crystal  space group  system  method  remark  result  expt.
niobium vanadium germanide (NbV4Ge)  Cmmm  -  DFT-r2SCAN  -  DOS near EF (about ±0.4 eV) 0.944 states/eV per atom; ω_max(Γ) of the simulation cell 310.2 1/cm; enthalpy of mixing ΔH_mix from the Cmmm end members V5Ge and Nb5Ge 57.65 meV atom⁻¹  -
BeCd3S2Se2  R3m  -  DFT (LDA)  -  E_f -0.63 eV per atom  -
hexagonal B2Hf  -  +0.75% equibiaxial strain in (10-10)  DFT-r2SCAN  without LO-TO splitting  highest phonon wavenumber at q = 0 (without LO–TO splitting) 818 1/cm  -
rhodium copper telluride (RhCuTe4)  P2/m  -0.8% axial strain in the [100] direction  DFT-r2SCAN  -  DOS near EF (about ±0.2 eV) 0.307 states/eV per atom; E(ε) − E(0) 0.275 meV atom⁻¹; uniaxial stress (tension positive) -0.376 GPa  -
Zn2Ga2O5  R3m  -  DFT-HSE06  -  volume per atom 10.9 Å³ per atom  -
gallium yttrium scandium nitride (GaY2ScN4)  Cm  -  r²SCAN+rVV10  -  E_f -1.54 eV per atom  -
magnesium zirconium oxide (MgZr2O5)  Cmcm  -  mBEEF  doubtful  directional harmonic mean hole mass ⟨1/mh*⟩⁻¹ 1.296 m0  -
BPPt4  P4/mmm  -  SevenNet-l3i5 (machine-learned potential)  -  frequency of the lowest Γ-point optical mode (negative values denote imaginary frequencies) -41.88 1/cm  -
La4Cu3Ge  Pmm2  +2.4% biaxial strain in the (001) plane  DFT-PBEsol  -  maximum distance from La to its first-shell neighbors 3.197 Å; lattice strain perpendicular to the (001) planes -3.942 %  -
AlGa2PSb2  P3m1  +0.75% axial strain in the [1-100] direction  PET-OMat-S (machine-learned potential)  -  E(ε) − E(0) 0.387 meV atom⁻¹; uniaxial stress (tension positive) 0.595 GPa  -
Mg2Pb3S3Se2  R-3m  +2% equibiaxial strain in (10-10)  DFT-r2SCAN  -  frequency of the lowest Γ-point optical mode (negative values denote imaginary frequencies) 28.58 1/cm  -
potassium manganese selenide (KMnSe2)  I-4m2  -  DFT-PBEsol  -  calculated density 4.129 g/cc; mean nearest-neighbour (NN) spacing 2.640 Å; a 3.879 Å; mean bond length between the Se site and its 2 nearest neighbours 2.396 Å  -
potassium lutetium iron oxide (KLu2FeO6)  R-3  -  DFT-r2SCAN  -  E_f -2.52 eV per atom  -
half-Heusler LiZnAs  F-43m  -2% uniaxial strain along [110]  DFT-r2SCAN  -  calculated density 4.808 g/cc; mean nearest-neighbour (NN) spacing 2.534 Å; distance from lithium to the closest atom in its first coordination shell 2.538 Å; maximum distance from Li to its first-shell neighbors 2.556 Å; mean transverse normal strain 0.385 %  unstrained LiZnAs (zincblende, F-43m): density 4.58 g/cm³
NiPtAl2 intermetallic  P4/mmm  -  DFT-PBEsol  -  DOS near EF (about ±0.2 eV) 0.419 states/eV per atom; mean magnitude of the group velocity on the Fermi surface 6.543 10⁵ m/s  -
CoFe2RuSi4Sr2  C222  -  DFT-PBEsol  -  DOS near EF (about ±0.2 eV) 0.641 states/eV per atom; Hill shear modulus 66.55 GPa; E_Hill 158.5 GPa; Voigt-Reuss-Hill Poisson ratio ν_VRH 0.191; vL (polycrystal) 5.568 km s⁻¹; transverse elastic wave velocity in the polycrystal 3.443 km s⁻¹  -
K2ZnSnBi2 intermetallic  P3m1  -  HISS  doubtful: the cell is unstable against strain in DFT  C11 52.13 GPa; C12 19.40 GPa; C13 7.29 GPa; C33 30.91 GPa; C44 -15.66 GPa  -
lithium vanadium fluoride (LiVF6)  C2/m  -1.2% axial strain in the [001] direction  DFT-r2SCAN  -  computed direct gap Eg,dir 3.427 eV  -
potassium lutetium telluride (KLuTe2)  R-3m  -  WC  -  directional harmonic mean hole mass ⟨1/mh*⟩⁻¹ 0.293 m0  -
AsB3N2  I-4m2  -3.6% axial strain in the [001] direction  GFN1-xTB (tight binding)  -  computed direct gap Eg,dir 3.200 eV  -
SSe3Zn4  P-43m  at 2 GPa  DFT-HSE06  -  computed VBM–CBM gap 2.72 eV  -
Ta2O5  C2/m  -  DFT-r2SCAN  -  a 8.447 Å; lattice parameter b 6.764 Å; cell parameter along the c axis 5.603 Å; mean nearest-neighbour (NN) spacing 1.867 Å; conventional-cell β 130.0 deg  -
CaGa6 intermetallic  P4/mmm  -  DFT-PBEsol  -  volume per atom 19.5 Å³ per atom  -
Pd3Si2  R-3m  +1.2% biaxial strain in the (0001) plane  TM  -  DOS near EF (about ±0.2 eV) 0.474 states/eV per atom; mean in-plane normal stress in the tension-positive convention 3.205 GPa  -
sodium strontium lanthanum telluride (NaSr2LaTe4)  P2/m  -  MS0  -  volume per atom 36.2 Å³ per atom  -
NiAs-type BaO  P63/mmc  -1.2% axial strain in the [1-100] direction  WC  without LO-TO splitting  highest phonon wavenumber at q = 0 (without LO–TO splitting) 431 1/cm  unstrained BaO (Fm-3m): highest zone-centre phonon 146 cm⁻¹ (infrared TO mode)
In4P4PbSe  R3m  -  DFT-HSE06  without LO-TO splitting  highest phonon wavenumber at q = 0 (without LO–TO splitting) 316 1/cm  -
PdZn intermetallic  C2/m  -  DFT-PBEsol  without LO-TO splitting  highest phonon wavenumber at q = 0 (without LO–TO splitting) 229 1/cm  -
Sn5S3Se2  Immm  -  DFT-PBEsol  -  E_f -0.46 eV per atom  -
osmium nitride (OsN2)  Pnnm  -  DFT-HSE06  -  computed VBM–CBM gap 0.00 eV  -
NbAuB  P-62m  on the lattice of NbNiB  HISS  -  computed VBM–CBM gap 0.00 eV  -
D03 Fe3Si  -  -3.6% axial strain in the [110] direction  DFT-PBEsol  -  magnetic moment 1.15 μB/atom  unstrained Fe3Si (D0_3, Fm-3m): saturation moment per atom 1.27 μB (6.5 K, bulk, prepared at 800 C)